How well do first-principles methods describe C16H10Fe4O12S4 (P-1)?

Volume: calculated: r2SCAN+rVV10 13.43 Å³/atom | measured: 14.74 Å³/atom (293 K, diffraction)